Computed values

Sr2MgMoO6 (I4/m); DD-r2SCANH with spin-orbit coupling; calculated band gap 4.48 eV [measured: band gap = 2.7 eV (powder, diffuse reflectance)]
LiSc2In (Fm-3m); r²SCAN; calculated band gap 0.00 eV
KTlO (C2/m); HSE06 with spin-orbit coupling; calculated band gap 1.85 eV
AgHgTaSe4 (#82); HSE06; calculated band gap 1.09 eV
magnesite (MgCO3) (R-3c); HSE06; calculated band gap 7.19 eV
K3TlF4 (Pm-3m); r²SCAN; calculated band gap 3.95 eV
PbLa2SeS3 (#62); GGA-PBEsol; calculated band gap 0.63 eV
Rb2PtS2 (#71); HSE06; calculated band gap 2.38 eV
Ba2ZnTeO6 (R-3m); DD-r2SCANH with spin-orbit coupling; calculated band gap 5.14 eV [measured: band gap = 3.52 eV (12-layer polytype, powder, UV-visible absorption)]
Cs2SrSiO4 (#11); GGA-PBEsol; calculated band gap 3.76 eV
CaZnAs4 (#88); HSE06; calculated band gap 1.31 eV
RaTeI (#14); HSE06; calculated band gap 1.45 eV
Mg3AuGa2Al3 (#189); r²SCAN; calculated band gap 0.00 eV
SrYHg2 (#225); GGA-PBE; calculated band gap 0.00 eV
cubic ZnTe; GW (G0W0@r2SCAN); calculated band gap 2.55 eV [measured: band gap = 2.2 eV (approximate)]
hexagonal Ge2Sb2Te5 (#164); HSE06; calculated band gap 0.58 eV [measured: optical gap = 0.5 eV (hexagonal)]
NaSb3O4I2 (#38); r²SCAN; calculated band gap 1.71 eV
Na2TiTaS4 (#10); r²SCAN; calculated band gap 0.00 eV
TaVC2 (#194); r²SCAN; calculated band gap 0.00 eV
RbBrF (#139); GW (G0W0@r2SCAN); calculated band gap 5.44 eV
SrICl3 (#160); HSE06; calculated band gap 2.69 eV
BaPbHf2O6 (#225); DD-r2SCANH with spin-orbit coupling; calculated band gap 4.53 eV
MgAl4O7 (#148); HSE06; calculated band gap 6.27 eV
rhombohedral CsGeI3; GW (G0W0@r2SCAN); calculated band gap 1.43 eV [measured: band gap = 1.6 eV]